Compound & Symmetry & Method & Formation energy [eV/atom] & experiment \\
\hline
Bi$_{6}$CaO$_{20}$P$_{4}$ & P$\bar{1}$, #2 & r²SCAN & -2.1 & - \\
HfMn$_{7}$Mo$_{8}$O$_{48}$Sr$_{16}$ & P$\bar{1}$, #2 & r²SCAN+U & -2.7 & - \\
ZnInGaTe4 & I-4 & HSE06+D3 & -0.4 & - \\
HfNb8B12 & Immm & r²SCAN & -0.9 & - \\
Ba$_{4}$InO$_{8}$Sb & Cmmm, #65 & r²SCAN+rVV10 & -2.6 & - \\
Al$_{2}$Ti$_{5}$ & C2/m, #12 & r²SCAN & -0.3 & - \\
Cr$_{8}$InO$_{48}$Te$_{8}$Y$_{7}$ & P$\bar{1}$, #2 & r²SCANh & -2.3 & - \\
MgO$_{5}$V$_{2}$ & Pmmn, #59 & r²SCAN+U & -2.6 & - \\
ScAg4 & I4/m & r²SCAN & -0.2 & - \\
BiLiNa & P$\bar{6}$2m, #189 & r²SCAN+rVV10 & -0.5 & - \\
orthorhombic C$_{3}$Cr$_{7}$ & - & GGA-PBEsol & -0.2 & formation enthalpy = -149.2 kJ/mol (298 K, adiabatic oxygen combustion calorimetry) \\
Lu24Cu23GeO72 & P-1 & r²SCAN+U & -2.3 & - \\
Hf$_{4}$N$_{5}$Nb & I4/m, #87 & r²SCAN & -1.8 & - \\
anti-Ruddlesden–Popper As$_{2}$Ba$_{4}$O & I4/mmm, #139 & r²SCAN+rVV10 & -1.8 & - \\
Cu$_{2}$HgSSe$_{3}$Sn & Cm, #8 & HSE & -0.4 & - \\
Cd$_{2}$CuInSe$_{4}$ & I$\bar{4}$2m, #121 & HSE & -0.7 & - \\